When TaLuO4 (P2/c) is measured, the volume is 11.92 Å³/atom (diffraction). When TaLuO$_4$ [Cmc2$_1$] is calculated with HSE06 hybrid DFT, the atomic volume is 13 A^3/atom.
When Hf2InAl [I-4m2] is calculated with mBEEF, the atomic volume is 20 A^3/atom.
We ran HISS on Zn$_3$Cd$_4$S$_5$Te$_2$ [R3m] (+0.5% equibiaxial strain in (0001)) and found that its atomic volume is 25 A^3/atom.
When AuPd$_4$Sc [F-43m] is calculated with r2SCAN meta-GGA, the atomic volume is 17 A^3/atom.
Experiment gives CuKC2 (P42/mmc) a volume of 22.92 Å³/atom (diffraction). When CuKC$_2$ [P4$_2$/mmc] is calculated with DFT-LDA (remark: doubtful: it relaxed to a cell whose proportions differ from the given one's by over 8%), the atomic volume is 20 A^3/atom.
When BiAsSe$_3$ [R3m] (under an applied pressure of 3 GPa) is calculated with HSE06+D3(BJ), the atomic volume is 23 A^3/atom.
When Nb6WZn [I4/mmm] is calculated with r2SCAN+SOC, the atomic volume is 17 A^3/atom.
We ran r2SCAN meta-GGA on Si2CSn [Fmm2] and found that its atomic volume is 19 A^3/atom.
When Cs2NaGaBr6 [Fm-3m] is calculated with r2SCAN+D3(BJ)-ATM, the atomic volume is 32 A^3/atom.
Experimentally, GaN (P63mc) has a volume of 11.52 Å³/atom (diffraction). We ran MS2 on rock-salt GaN [Fm-3m] and found that its atomic volume is 10 A^3/atom.
We ran rVV10 on TePCl [P3m1] and found that its atomic volume is 25 A^3/atom.
When SnBa$_5$S$_6$ [C2/m] is calculated with DFT (PBEsol), the atomic volume is 30 A^3/atom.
We ran BEEF-vdW on InTi$_2$S [R3m] and found that its atomic volume is 18 A^3/atom.
We ran rev-vdW-DF2 on O [Cmcm] and found that its atomic volume is 12 A^3/atom.
We ran PET-OMat-S (machine-learned potential) on NiIr$_2$Ba [R3m] and found that its atomic volume is 23 A^3/atom.
When AlInBP$_3$ [P3m1] is calculated with HSE06 hybrid DFT, the atomic volume is 19 A^3/atom.
Measurements on unstrained SnCa3O (Pm-3m) find a volume of 22.59 Å³/atom (diffraction). We ran DFT (PBEsol) on antiperovskite SnCa$_3$O [Pm-3m] (+1.5% equibiaxial strain in (111)) and found that its atomic volume is 22 A^3/atom.
When AlGa$_2$B$_2$N$_5$ [Imm2] (under an applied pressure of 4 GPa) is calculated with rVV10, the atomic volume is 9 A^3/atom.
When Co$_2$NbTaGe$_2$ [P-4m2] is calculated with OFR2, the atomic volume is 15 A^3/atom.
As measured, Pt5Pr (P6/mmm) has a volume of 18.10 Å³/atom (diffraction). When Pt$_5$Pr [Cmmm] is calculated with DFT (PBEsol), the atomic volume is 18 A^3/atom.
We ran DFT (PBEsol) on Ga$_2$InSb$_3$ [I-4m2] and found that its atomic volume is 31 A^3/atom.
Experimentally, ScAlO3 (Pnma) has a volume of 9.30 Å³/atom (diffraction). We ran rigid-ion Morse (force field) on ScAlO3 [P21/m] and found that its atomic volume is 12 A^3/atom.
We ran HSE06 hybrid DFT on Pd$_3$PtSr$_2$ [R-3m] (+1.6% equibiaxial strain in (10-10)) and found that its atomic volume is 21 A^3/atom.
When Cu$_4$Pt$_5$ [I4/mmm] is calculated with MACE-MPA-0 (machine-learned potential), the atomic volume is 14 A^3/atom.
We ran DFT (PBEsol) on InGaSTe2 [Cc] and found that its atomic volume is 30 A^3/atom.
When LaSc4 [I4/mmm] is calculated with DFT-LDA, the atomic volume is 25 A^3/atom.
Experimentally, Ag3RbTe2 (C2/m) has a volume of 28.47 Å³/atom (diffraction). When Ag$_3$RbTe$_2$ [P-3m1] is calculated with r2SCAN+rVV10, the atomic volume is 35 A^3/atom.
We ran r2SCAN meta-GGA on LuMo5 [P4/mmm] (+0.5% uniaxial strain along [100]) and found that its atomic volume is 17 A^3/atom.
We ran DFT (PBEsol) on Sr$_2$Sb$_2$O$_5$ [C2/m] and found that its atomic volume is 17 A^3/atom.
We ran HSE06 hybrid DFT on CuPdAsO [P4/nmm] and found that its atomic volume is 17 A^3/atom.
We ran DFT (PBEsol) on RhMo$_2$Nb$_2$Ta [I4mm] (under an applied pressure of 12 GPa) and found that its atomic volume is 15 A^3/atom.
When GeSbSe3 [R-3] is calculated with DFT-LDA, the atomic volume is 25 A^3/atom.